{"formula": "tetragonal BIT", "case": "P = 5 GPa", "xc": "PBEsol", "V/N [Å³ per atom]": 12.0, "measured": "Bi4Ti3O12 (Fmmm) at ambient pressure: volume = 12.97 Å³/atom (diffraction)"}
{"formula": "CoIn2O6Si", "sg": "R3", "xc": "r2SCAN", "V/N [Å³ per atom]": 10.6}
{"formula": "elemental selenium (Se)", "sg": "Cmcm", "xc": "r2SCAN+D3(BJ)", "V/N [Å³ per atom]": 29.3, "measured": "Se (P21/c): volume = 30.13 Å³/atom (diffraction)"}
{"formula": "silver thioaluminate (AgAlS2)", "sg": "P3m1", "case": "+1% [11-20] uniaxial strain", "xc": "PBEsol", "V/N [Å³ per atom]": 18.0, "measured": "unstrained AgAlS2 (P3m1): volume = 18.14 Å³/atom (diffraction)"}
{"formula": "TaPtSi", "sg": "Pnma", "xc": "PBEsol", "V/N [Å³ per atom]": 14.9}
{"formula": "C4H14Br2CoN2O6", "sg": "P21/c", "xc": "PET-OMat-S (machine-learned potential)", "V/N [Å³ per atom]": 11.6}
{"formula": "C4H3N3", "sg": "Pc", "xc": "r2SCAN+D3(BJ)", "V/N [Å³ per atom]": 10.4, "measured": "volume = 10.74 Å³/atom (158 K, diffraction)"}
{"formula": "AgInSeTe", "sg": "R3m", "case": "(0001) in-plane biaxial strain of -2.4%", "xc": "MACE-MPA-0 (machine-learned potential)", "V/N [Å³ per atom]": 31.6}
{"formula": "Ir5Ni3", "sg": "I-4m2", "case": "-1.6% biaxial strain in the (001) plane", "xc": "r2SCAN", "V/N [Å³ per atom]": 12.8}
{"formula": "Ge2HfO8Zr", "sg": "C2/m", "xc": "PBEsol", "V/N [Å³ per atom]": 11.0}
{"formula": "CeFe2Ga3", "sg": "P6/mmm", "xc": "PBEsol", "remark": "doubtful", "V/N [Å³ per atom]": 15.7}
{"formula": "HfMoSe8Sn2", "sg": "C2/m", "case": "(010) in-plane biaxial strain of -1.5%", "xc": "r2SCAN+rVV10", "V/N [Å³ per atom]": 24.5}
{"formula": "FeInO8Ta2", "sg": "Cm", "xc": "PET-OMat-S (machine-learned potential)", "V/N [Å³ per atom]": 14.0}
{"formula": "perfluoromethane (CF4)", "sg": "C2/c", "xc": "vdW-DF-C09", "V/N [Å³ per atom]": 11.5, "measured": "volume = 13.32 Å³/atom (diffraction)"}
{"formula": "CoMn2Pd3Pt2", "sg": "Amm2", "xc": "r2SCAN", "V/N [Å³ per atom]": 14.6}
{"formula": "Cu2MoPt3", "sg": "P4/mmm", "case": "(001) in-plane biaxial strain of -0.5%", "xc": "EAM (force field)", "V/N [Å³ per atom]": 13.8}
{"formula": "CuGaSTe", "sg": "Cc", "xc": "r2SCAN", "V/N [Å³ per atom]": 22.6}
{"formula": "Ag2CuO4P", "sg": "P1", "case": "+1.6% [001] uniaxial strain", "xc": "SevenNet-l3i5 (machine-learned potential)", "V/N [Å³ per atom]": 13.5}
{"formula": "Br4I2Rb2Ti", "sg": "C2/m", "xc": "BEEF-vdW", "V/N [Å³ per atom]": 39.1}
{"formula": "PbS", "sg": "Cmcm", "xc": "LDA", "V/N [Å³ per atom]": 24.4, "measured": "PbS (Fm-3m): volume = 25.91 Å³/atom (150 K, diffraction)"}
{"formula": "CaPt4Sb4Sr", "sg": "P4mm", "xc": "MACE-MPA-0 (machine-learned potential)", "V/N [Å³ per atom]": 23.6}
{"formula": "Ca4CsK2P4Rb", "sg": "I4mm", "xc": "r2SCAN", "V/N [Å³ per atom]": 32.8}
{"formula": "Hg2S3Sn2Te", "sg": "R3m", "xc": "r2SCAN", "V/N [Å³ per atom]": 32.5}
{"formula": "Sc8Si", "sg": "I4/mmm", "xc": "PBEsol", "V/N [Å³ per atom]": 21.7}
{"formula": "CoMnPtV", "sg": "Pmmm", "xc": "BLYP", "remark": "doubtful", "V/N [Å³ per atom]": 13.7}
{"formula": "Sc3Au2Zn2In2", "sg": "Cm", "xc": "r2SCAN", "V/N [Å³ per atom]": 19.4}
{"formula": "AuRbS2", "sg": "Cmcm", "xc": "PBEsol", "V/N [Å³ per atom]": 33.6}
{"formula": "Sr4In2Zn6Sn3Ge5", "sg": "Fmm2", "case": "+1.5% biaxial strain in the (001) plane", "xc": "PET-OMat-S (machine-learned potential)", "V/N [Å³ per atom]": 24.4}
{"formula": "Ga4InP4Sb", "sg": "Imm2", "case": "(001) in-plane biaxial strain of +2%", "xc": "GFN1-xTB (tight binding)", "V/N [Å³ per atom]": 24.4}
{"formula": "CrNbO3", "sg": "R-3c", "xc": "PET-OMat-S (machine-learned potential)", "V/N [Å³ per atom]": 12.1}
{"formula": "Cd2SSe2TeZn2", "sg": "Amm2", "xc": "PET-OMat-S (machine-learned potential)", "V/N [Å³ per atom]": 27.2}
{"formula": "S8Ta5", "sg": "C2/m", "case": "(100) in-plane biaxial strain of +2.4%", "xc": "rev-vdW-DF2", "V/N [Å³ per atom]": 18.5}